Calculated properties

Compound & Space group & System & Functional & Remark & Result & experiment \\
\hline
Ag2GeS3 & P2_1/c & (010) surface, 9.7-Å-thick slab & hybrid DFT (HSE06) & - & calculated band gap 2.61 eV & bulk Ag2GeS3 (Cmc21): band gap 2.04 eV (powder, UV-vis diffuse reflectance) \\
V3Co & Pm-3n & Pb_V defect, 1 of 24 replaced & DFT (r2SCAN) & - & density of states within about 0.4 eV of the Fermi level 0.940 states/eV per atom & - \\
HfTe & P-6m2 & (11-20) surface, 11.1 Å film & DFT (PBEsol) & - & surface energy 1.27 J/m2 & - \\
CaGa4O7 & C2/c & Mo substituting for Ga (site 2 of 2), 1 in 16 & DFT (r2SCAN) & - & substitution energy 3.18 eV & - \\
GdVO4 & I4_1/amd & (100) surface, 10.8-Å-thick slab & DFT (r2SCAN) & - & surface energy 0.62 J/m2 & - \\
Ba6PtS5 & C2/m & - & PET-OMAD-S (machine-learned potential) & - & bulk modulus 44 GPa & - \\
KCaAs & P4/nmm & (100) surface, 5.1-Å-thick slab & DFT (r2SCAN) & - & ionization energy 2.51 eV & - \\
Rb2NaMnO4 & P21/m & S substituting for O (site 1 of 3), 1 in 16 & hybrid DFT (HSE06) & - & substitution energy 1.80 eV & - \\
Ti4Ta3NbC8 & P-1 & Nb_Ta[0] defect (site 1 of 2), 32-atom supercell, referenced to the pure elements & BEEF-vdW & doubtful: it includes the strain energy of another functional's geometry & defect formation energy 0.17 eV & - \\
Pd2In3 & P-3m1 & Y_Pd defect, 1 of 18 replaced & PET-MAD-S 1.6 (machine-learned potential) & - & substitution energy 1.97 eV & - \\
AlSn4 & - & (001) film, about 13 Å thick, with Ge for the outermost Sn & DFT (PBEsol) & - & density of states within about 0.2 eV of the Fermi level 0.528 states/eV per atom & - \\
zinc blende ZnO & - & Se_O defect, 1 of 16 replaced & GAM & - & calculated widest gap near the Fermi level 0.835 eV; calculated gap between filled and empty levels 0.835 eV & undoped ZnO (zinc blende, F-43m): band gap 3.27 eV \\
AuCu4Sn & F-43m & neutral Sn vacancy, 24-atom cell, from the pure elements & hybrid DFT (HSE06) & doubtful: it includes the strain energy of another functional's geometry & defect formation energy 1.32 eV & - \\
Rb2Au2SeTe & Amm2 & (010) surface, 7.0-Å-thick slab & DFT (PBEsol) & doubtful: the cells may differ in a second way, such as a distortion that only some of them made, so their differences needn't come from the stated change & ionization energy 4.56 eV & - \\
RhPt & I4_1/amd & Va_Pt[0] defect, supercell of 32 atoms & HSE12s & - & density of states within about 0.4 eV of the Fermi level 1.029 states/eV per atom & - \\
TiNb2Ru6Al3 & Immm & - & DFT (PBEsol) & - & elastic Debye temperature 492.5 K & - \\
W4B3 & C2/m & (010) surface, 7.7-Å-thick slab & MS0 & - & density of states within about 0.2 eV of the Fermi level 0.553 states/eV per atom & - \\
Cd4ZnSTe2Se2 & C2 & - & PET-MAD-S 1.6 (machine-learned potential) & - & energy of formation -0.69 eV/atom & - \\
In4PAs2Sb & I-4 & Si_As defect (site 2 of 2), 1 of 8 replaced & DFT (PBEsol) & - & calculated gap between filled and empty levels 0.000 eV & - \\
HfV6Ga6 & Immm & Va_Ga[0] defect (7-fold site), supercell of 26 atoms & hybrid DFT (HSE06) & - & density of states within about 0.4 eV of the Fermi level 0.598 states/eV per atom & - \\
CaPt2GaSi & P4/nmm & (100) surface, 6.2-Å-thick slab & PET-MAD-S 1.6 (machine-learned potential) & - & surface energy 1.08 J/m2 & - \\
RbBeCl3 & C2/m & K substituting for Rb, 1 in 6 & evGW0@r2SCAN & - & calculated widest gap near the Fermi level 8.684 eV; calculated gap between filled and empty levels 8.684 eV & - \\
gamma′-Pt3Al & - & - & AM05 & - & density of states within about 0.4 eV of the Fermi level 0.617 states/eV per atom & - \\
YPd2Sn & P6_3/mmc & (10-10) surface, 7.8-Å-thick slab & mBEEF & doubtful: it includes the strain energy of another functional's geometry & surface energy 1.46 J/m2 & - \\